Computed values

NaInTe2 (No. 140); MACE-MPA-0 (machine-learned potential); volume 32.4 Å³/atom; vs expt.: volume 31.53 Å³/atom (diffraction)